Calculated properties

orthorhombic Si4Se3S [Pmn21, No. 31] | HSE06 | average volume per atom 21 Å3/atom
(11-20) rhombohedral YbMo6S8 surface [R-3, No. 148] | r2SCAN | adsorption energy of the undissociated CH4 molecule with the r²SCAN meta-GGA -0.25 eV
(0 0 1) tetragonal Li2PbGeS4 surface [I-42m, No. 121] | r2SCAN+rVV10 | surface energy σ 0.6 J/m2
monoclinic Cu2TiSe3 [C2/m, No. 12] | r2SCANh | magnetic moment 0.0 μ_B/atom
X2-Lu2SiO5 [C2/c, No. 15] | r2SCAN | electronic part of the relative permittivity at the r²SCAN level 3.36
orthorhombic Pd2Se3 [Cmcm, No. 63] | r2SCAN+rVV10 | ΔE_f -0.3 eV/atom
beta-Ca2SiO4 [P21/c, No. 14] | r2SCAN | self-trapping energy E_ST of a hole 1.17 eV | position of the hole polaron level relative to the valence band edge 2.79 eV | energy level above the VBM of a hole self-trapped on O 2.79 eV
Zr6CoSn2 [P-62m] | r2SCAN | minimum site-exchange energy of two unlike atoms 1.17 eV
(2 0 1) B20 MnSi surface | r2SCAN | surface energy σ 1.9 J/m2
tetragonal Zr2SiAsPo2 [P-4m2, No. 115] | r2SCAN | average volume per atom 26 Å3/atom
(1 1 2) MoB-type WB surface | PBEsol | WF 4.9 eV
monoclinic KMgSbTe3 [P21/m, No. 11] | r2SCAN+rVV10 (remark: another defect is cheaper) | minimum site-exchange energy of two unlike atoms 1.06 eV
tetragonal Nb4NiGa [P4/mcc, No. 124] | r2SCAN | average volume per atom 16 Å3/atom
tetragonal Mg8Cd16Zn7CoSe32 [I-4, No. 82] | r2SCAN+rVV10 | ΔE_f -0.9 eV/atom
(0 0 1) tetragonal RuBe3 surface [I4/mmm, No. 139] | r2SCAN | WF 4.0 eV
(3 3 1) cubic MgPd6Sb surface [Fm-3m, No. 225] | r2SCAN | surface energy σ 1.5 J/m2
orthorhombic RhInSb [Cmce, No. 64] | r2SCAN+rVV10 | modulus of rigidity 52 GPa | Young's modulus (Y) 136 GPa
Ti2AlC MAX phase [P63/mmc] | r2SCAN | density 4.04 g cm⁻³ | energy above the convex hull of competing phases -13 meV per atom | energy of cohesion 5.93 eV/atom | density of states at the Fermi level 0.31 per eV per atom [experiment: density = 4 g/cm³ (polycrystal, 298 K)]
(1 1 1) orthorhombic In4AsP3 surface [Amm2, No. 38] | r2SCAN+rVV10 | surface energy σ 0.9 J/m2
(2 1 0) orthorhombic ZnHfN2 surface [Pna21, No. 33] | r2SCAN (remark: perhaps lowered by a distortion) | surface energy σ 1.8 J/m2
tetragonal La2Sb [I4/mmm, No. 139] | r2SCAN | ΔE_f -1.1 eV/atom [experiment: formation enthalpy = -293.8 kJ/mol, or -1.015 eV/atom (300 K, direct-reaction isoperibol calorimetry)]
orthorhombic UCoGe [Pnma, No. 62] | r2SCAN | theoretical band-gap energy 0.0 eV [experiment: band gap = 0 eV (a metal, no gap)]
(2 3 0) orthorhombic Hg4SeS3 surface [Pmn21, No. 31] | r2SCAN (remark: perhaps lowered by a distortion) | surface energy σ 0.1 J/m2
trigonal Ca3Al3SbSi2O14 [P321, No. 150], F_i | the study of a defect (r2SCAN, against HSE06's band edges, with one trapped carrier's self-interaction removed) | defect formation enthalpy at mid-gap E_F under the growth conditions most favourable to the defect 1.79 eV | interstitial formation energy at mid-gap (elemental reference) -1.46 eV
trigonal K2Pb2Ge2O7 [P-3, No. 147] | G0W0 with spin-orbit coupling | theoretical band-gap energy 5.0 eV
cubic TbRuGa3 [Pm-3m, No. 221] | r2SCAN | density 8.96 g cm⁻³ | energy above the convex hull of competing phases 10 meV per atom | density of states at the Fermi level 0.34 per eV per atom
(1 1 0) cubic La3SiCl3 surface [I4132, No. 214] | r2SCAN | adsorption energy of the undissociated H2 molecule with the r²SCAN meta-GGA -0.21 eV
KMgCl3 [Pnma] | r2SCAN+rVV10 | ΔE_f -2.3 eV/atom
(1 0 0) spinel Sn3N4 surface | band alignment (HSE06, as a correction to r2SCAN+rVV10) (remark: about 0.6 eV more on a face of like energy) | HSE06 valence band offset E_v(Si) − E_v(material) for the most stable surface 0.73 eV
Sc2SiSe [Cmcm] | r2SCAN | modulus of rigidity 63 GPa | Young's modulus (Y) 154 GPa
orthorhombic PdTe4 [Pmna, No. 53] | rev-vdW-DF2 | magnetic moment 0.0 μ_B/atom
Li2AcCu9 [P4/mbm] | r2SCAN | average volume per atom 15 Å3/atom